DFT results

Q: What does r2SCAN give for Cd5O6Zn (P-3m1, no. 164) (20 GPa)?
A: The volume is 11.4 Å3/atom.

Q: What does rev-vdW-DF2 give for Na3HF2 (C2/m)?
A: The electron effective mass m* is 1.03 m_e.

Task: estimate the PBEsol result for zinc-blende ZnSe (F-43m) (-2% biaxial strain in the (001) plane).
Answer: crystal density 5.441 g cm⁻³, mean NN distance 2.429 angstrom, shortest Zn–neighbor distance in the first coordination shell 2.429 angstrom, first-shell Zn bond distance (max.) 2.429 angstrom and εzz (z normal to the (001) plane) 2.382 %
In experiments on unstrained ZnSe (zincblende, F-43m), the density is 5.27 g/cm³.

Task: estimate the PBE result for Au2GaAl3 (Pmmm) (at 6 GPa).
Answer: electronic density of states near the Fermi level (within about 0.2 eV) 0.376 states/eV per atom

Q: What does PBEsol give for Cu2LaPS2 (I4/mmm, no. 139)?
A: The crystal density is 4.570 g cm⁻³, the mean NN distance is 2.492 angstrom, the a is 4.027 angstrom, the unit-cell parameter c is 16.18 angstrom and the average La-site bond length (6 nearest neighbors) is 2.867 angstrom.

Q: What does PBE give for FH4N (P63mc, no. 186) (strained +2.25% in shear between [1-100] and [0001]) (remark: without LO-TO splitting)?
A: The highest-frequency Γ mode without LO–TO splitting is 3084 1/cm.
Experimentally, unstrained FH4N (P63mc) has a highest zone-centre phonon of 2876 cm⁻¹ (powder, Raman spectroscopy).

Q: What does PBEsol give for C6Si5Zr (P3m1, no. 156)?
A: The lowest zone-center optical phonon frequency (negative if imaginary) is -36.75 1/cm.

Task: estimate the GW (G0W0 from PBE) result for As2Ga3P (P3m1, no. 156).
Answer: computed band gap 0.95 eV